Ca2CoPtN (space group P4/mmm) | HSE | compression modulus: 94 GPa
UAsTe (space group P4/nmm, No. 129) | PET-OMat-S (machine-learned potential) | mean atomic volume: 25.2 A^3/atom; vs experiment: volume = 25.36 Å³/atom (diffraction)
calcium hafnate (space group P6_3/mmc, No. 194) | DD-PBE0 | calculated energy band gap: 5.81 eV
AlGaTe2 (space group Cm), +3% biaxial strain in the (001) plane | LDA | calculated energy band gap: 0.32 eV
InHf3Bi5 (space group P6/mmm, No. 191) | HSE | calculated energy band gap: 0.00 eV
CsRbSn2O3 (space group R-3m, No. 166) | HSE | calculated energy band gap: 1.83 eV
Mg2Zn3S2Te3 (space group R3m) | GGA-PBEsol | mean atomic volume: 26.1 A^3/atom
HfAlN (space group P4/nmm) | r²SCAN | mean atomic volume: 13.3 A^3/atom
In3PAsSb (space group Pm, No. 6), (001) biaxial strain, ε = +1% | GGA-PBEsol | calculated energy band gap: 0.00 eV
TiSnS2Se2 (space group P-3m1) | SCAN+rVV10 | calculated energy band gap: 0.19 eV
ordered Hf1.5Ti0.5BiAs (space group P3m1, No. 156) | GGA-PBEsol | density of states within about 0.4 eV of the Fermi energy: 0.353 states/eV per atom
NiPtO4 (space group P-3m1), -3% uniaxial strain along [0001] | HSE | calculated energy band gap: 1.23 eV
Pt8Sn (space group I4/mmm, No. 139), (110) biaxial strain, ε = -1.6% | r²SCAN | mean atomic volume: 15.6 A^3/atom
ordered Sn0.2Ge0.8 (space group R-3m, No. 166) | r²SCAN | mean atomic volume: 25.2 A^3/atom
SrTaNO2 (space group Pmc2_1, No. 26) | r²SCAN | electron effective mass: 0.61 mₑ
Ti2WGe2 (space group P4/mbm, No. 127) | rev-vdW-DF2 | density of states within about 0.2 eV of the Fermi energy: 0.408 states/eV per atom